Simulation summary

With r2SCAN linear response, Monte Carlo, we obtain for MnCoI4 (#17) (transition: Néel) a Néel point calculated by the linear-response method of 130 K.

With r2SCAN linear response, Monte Carlo, we obtain for infinite-layer FeSrO2 a Néel point calculated by the linear-response method of 427 K. Experimentally, it has a Néel temperature of 473 K (by neutron diffraction and Mössbauer spectroscopy, on a powder).

With r2SCAN linear response, Monte Carlo, we obtain for KAg(CO3)F (Ima2) a Néel point calculated by the linear-response method of 89 K.

With r2SCAN linear response, Monte Carlo, we obtain for FeCo2CuS4 (#5) (transition: Néel) a Néel point calculated by the linear-response method of 502 K.

With r2SCAN linear response, Monte Carlo, we obtain for ordered NiTe0.5Se0.5 (#187) a Néel point calculated by the linear-response method of 504 K.

With r2SCAN linear response, Monte Carlo, we obtain for Na2FeSe2 (Ibam) (transition: Néel) a Néel point calculated by the linear-response method of 155 K.

Calculations on FeLuO3 (#161) with r2SCAN linear response, Monte Carlo yield a Néel point calculated by the linear-response method of 633 K. In experiments on FeLuO3 (orthorhombic, Pnma), the Néel temperature is 600 K (approximate value).

Calculations on Fe2BaO4 (#36) with r2SCAN linear response, Monte Carlo yield a Néel point calculated by the linear-response method of 914 K. When Fe2BaO4 (Cmc21) is measured, the Néel temperature is 880 K (orthorhombic).

With r2SCAN linear response, Monte Carlo, we obtain for NiFe3As4 (#11) (transition: Néel) a Néel point calculated by the linear-response method of 769 K.

Calculations on η-Mn3N2 (transition: Néel) with r2SCAN linear response, Monte Carlo yield a Néel point calculated by the linear-response method of 1201 K. As measured, it has a Néel temperature of 927 K.

Calculations on FeCuLuBaO5 (#99) with r2SCAN linear response, Monte Carlo yield a Néel point calculated by the linear-response method of 434 K.

Calculations on TlFeO2 (Ima2) with r2SCAN linear response, Monte Carlo yield a Néel point calculated by the linear-response method of 948 K.

With r2SCAN linear response, Monte Carlo, we obtain for NiSr2O2Br2 (#139) a Néel point calculated by the linear-response method of 167 K.

With r2SCAN linear response, Monte Carlo, we obtain for RuKO3 (#148) (transition: Néel) a Néel point calculated by the linear-response method of 389 K.

With r2SCAN linear response, Monte Carlo, we obtain for CoRbO2 (#40) (transition: Néel) a Néel point calculated by the linear-response method of 527 K.

Calculations on NaRhF6 (I-4m2) (transition: Néel) with r2SCAN linear response, Monte Carlo yield a Néel point calculated by the linear-response method of 28 K.

With PBE+U linear response, Monte Carlo, we obtain for FeAgSe2 (#33) (transition: Néel) a Néel point calculated by the linear-response method of 655 K.

With r2SCAN linear response, Monte Carlo, we obtain for OsFeBa3O7 (#107) (transition: Néel) a Néel point calculated by the linear-response method of 429 K.

Calculations on Cu3LiO4 (#65) with r2SCAN linear response, Monte Carlo yield a Néel point calculated by the linear-response method of 278 K.

Calculations on KCoO2 (P3121) with r2SCAN linear response, Monte Carlo yield a Néel point calculated by the linear-response method of 588 K.

With PBE+U linear response, Monte Carlo, we obtain for rhombohedral FeF3 (transition: Néel) a Néel point calculated by the linear-response method of 411 K. Experiment gives FeF3 (R-3c) a Néel temperature of 365 K (α, rhombohedral).

With r2SCAN linear response, Monte Carlo, we obtain for FeO2H2F (#5) (transition: Néel) a Néel point calculated by the linear-response method of 520 K.

Calculations on Fe2BaSe2S2 (#8) with r2SCAN linear response, Monte Carlo yield a Néel point calculated by the linear-response method of 403 K.

Calculations on TiCsCl4 (#63) with r2SCAN linear response, Monte Carlo yield a Néel point calculated by the linear-response method of 41 K.